PBE predicts that Ge4Ir3Pt [Pm, #6] has a mean atomic volume of 16.3 Å^3/atom. MACE-MPA-0 (machine-learned potential) gives O3PdSr2 [Immm, #71] (-0.75% biaxial strain in the (100) plane) a mean atomic volume of 15.5 Å^3/atom. In experiments on unstrained O3PdSr2 (Immm), the volume is 15.05 Å³/atom (diffraction). MACE-MPA-0 (machine-learned potential) predicts that NiAs-type nickel monosulfide (started as P63mc) has a mean atomic volume of 13.5 Å^3/atom. When it is measured, the volume is 13.60 Å³/atom (diffraction). PBEsol gives MoW [P3m1] a mean atomic volume of 15.9 Å^3/atom. PBE gives BePb2SrTi [P4/nmm, #129] (+0.75% biaxial strain in the (001) plane) a mean atomic volume of 25.2 Å^3/atom. PBE gives gallium orthovanadate (GaVO4) [Cmmm, #65] (at 15 GPa) a mean atomic volume of 9.5 Å^3/atom. PBEsol gives rocksalt barium sulphide (-2% uniaxial strain along [001]) a mean atomic volume of 31.4 Å^3/atom. When unstrained BaS (Fm-3m) is measured, the volume is 32.58 Å³/atom (diffraction). PBEsol predicts that ordered NbAs0.25P0.75 [C2, #5] (-1% biaxial strain in the (010) plane) has a mean atomic volume of 15.8 Å^3/atom. PBEsol gives zinc telluride (ZnTe) (+2% biaxial strain in the (001) plane) a mean atomic volume of 28.3 Å^3/atom. Experimentally, unstrained ZnTe (F-43m) has a volume of 28.08 Å³/atom (diffraction). SevenNet-0 (machine-learned potential) predicts that titanium orthosilicate (TiSiO4) [P2, #3] (-1.2% uniaxial strain along [010]) has a mean atomic volume of 16.7 Å^3/atom. rigid-ion Morse (force field) predicts that Cr2O3 [R-3c] (-0.75% uniaxial strain along [0001]) has a mean atomic volume of 9.8 Å^3/atom. Experiment gives unstrained Cr2O3 (R-3c) a volume of 9.64 Å³/atom (diffraction). PET-OMat-S (machine-learned potential) gives cotunnite-type ZrO2 [Pnma] a mean atomic volume of 10.3 Å^3/atom. As measured, ZrO2 (P21/c) has a volume of 11.72 Å³/atom (diffraction). GFN1-xTB (tight binding) gives ordered W0.5Mo0.5S2 [R3m, #160] (+1.5% biaxial strain in the (0001) plane) (remark: doubtful: it relaxed to a cell whose proportions differ from the given one's by over 8%) a mean atomic volume of 17.6 Å^3/atom. PBEsol gives Al8LaMn4 [I4/mmm, #139] a mean atomic volume of 15.4 Å^3/atom. r2SCAN+rVV10 gives arsenopyrite-type AsRuS a mean atomic volume of 16.1 Å^3/atom. r2SCAN gives AlBN4Y2 [Cm, #8] (at 7.5 GPa) a mean atomic volume of 12.4 Å^3/atom. PBEsol predicts that Co3Ge2Pd2Si3 [Cmmm, #65] (at 4 GPa) has a mean atomic volume of 12.6 Å^3/atom. PET-OMat-S (machine-learned potential) gives CGeSiSn [Pmm2, #25] a mean atomic volume of 18.8 Å^3/atom. PET-OMAD-S+D3(BJ) (machine-learned potential) gives ordered Sn0.5Si0.5O2 [P6_3, #173] (at 12 GPa) a mean atomic volume of 15.3 Å^3/atom. r2SCAN gives Sc4InN5 [R-3m] (+1.5% uniaxial strain along [11-20]) a mean atomic volume of 11.8 Å^3/atom. PBE predicts that chalcopyrite ZGP (-1% biaxial strain in the (001) plane) has a mean atomic volume of 20.3 Å^3/atom. As measured, unstrained ZnGeP2 (I-42d) has a volume of 20.05 Å³/atom (diffraction). PBE gives WTi3CN3 [P3m1] (+1% uniaxial strain along [11-20]) a mean atomic volume of 10.3 Å^3/atom. PET-OMat-S (machine-learned potential) gives Zn5S2Se2Te [R3m] a mean atomic volume of 23.4 Å^3/atom. PBE gives Ag2ClBr [Imma] (+1.2% biaxial strain in the (001) plane) a mean atomic volume of 23.7 Å^3/atom. PBE gives AlNi4Si [P-6m2, #187] a mean atomic volume of 11.3 Å^3/atom. MACE-MPA-0 (machine-learned potential) gives WHf2SiO8 [P3m1] a mean atomic volume of 26.0 Å^3/atom. GFN1-xTB (tight binding) gives Ge7Si6Sn [R3m, #160] (+1% uniaxial strain along [0001]) a mean atomic volume of 23.9 Å^3/atom. LDA gives MgGeN2 [P3m1] (-0.75% biaxial strain in the (0001) plane) a mean atomic volume of 11.5 Å^3/atom. PET-OMAD-S (machine-learned potential) predicts that Ge3Mo5 [I4/mcm, #140] has a mean atomic volume of 14.8 Å^3/atom. PBEsol gives HfNiSi [F-43m, #216] (+0.75% uniaxial strain along [001]) a mean atomic volume of 15.8 Å^3/atom. SevenNet-0 (machine-learned potential) predicts that anhydrous zinc sulfate (ZnSO4) [F-43m, #216] has a mean atomic volume of 20.1 Å^3/atom. In the lab, ZnSO4 (Pnma) shows a volume of 11.55 Å³/atom (diffraction). SevenNet-l3i5 (machine-learned potential) gives Cu2Ag4GaSi [R-3m] a mean atomic volume of 15.9 Å^3/atom.